Calculated properties

TaSbNbAsO$_{10}$ in Amm2 by MACE-MPA-0 (machine-learned potential) -> volume 16 Å³ per atom
PbTiBr$_{6}$ in R3, ultrathin sheet, 4L by DFT (LDA) (remark: doubtful) -> ionization potential 6.9 eV
BaSrTiNbO6 in Pmmm by DFT-PBE -> energy of formation -3.0 eV per atom
ordered Ga$_{0.2}$Al$_{0.8}$As$_{0.6}$Sb$_{0.4}$ in R3m by MACE-MPA-0 (machine-learned potential) -> volume 26 Å³ per atom
(11$\bar{2}$0) 4H-zinc sulfide surface, thickness t = 3.8 Å by DFT-PBE -> surface energy 0.3 J/m²
LiF (lithium fluoride) in I4/mmm, neutral interstitial H (H$_{i}$), 32-atom supercell at +0.5% equibiaxial strain parallel to (001), F-rich growth conditions by WC (remark: doubtful: it includes the strain energy of another functional's geometry) -> defect formation energy 3.5 eV
(010) CaHfSi$_{2}$ surface in Amm2, thickness t = 8.0 Å by rVV10 (remark: doubtful: it includes the strain energy of another functional's geometry) -> surface energy 1.6 J/m²
A15 Ti$_{3}$Ir, Cd dopant on an Ir site (CdIr), 25% Cd-doped by DFT-PBEsol -> density of states within about 0.4 eV of the Fermi level 1.276 states/eV per atom
Ru5Pt in P-6m2, under +1.5% of biaxial strain in the (0001) plane by DFT-PBE -> lattice constant a 2.776 Å, lattice constant c 12.95 Å
W$_{3}$GeSi$_{5}$ in Fmm2 by DFT-PBEsol -> density of states within about 0.4 eV of the Fermi level 0.147 states/eV per atom
LaPt$_{5}$ in P6/mmm by DFT-PBEsol -> volume 18 Å³ per atom [experiment: volume = 18.42 Å³/atom (diffraction)]
GeSi5 in I-4m2, (100) surface, 7.8 Å film, hydrogen-capped by HSE06@PBE -> theoretical band gap 1.9 eV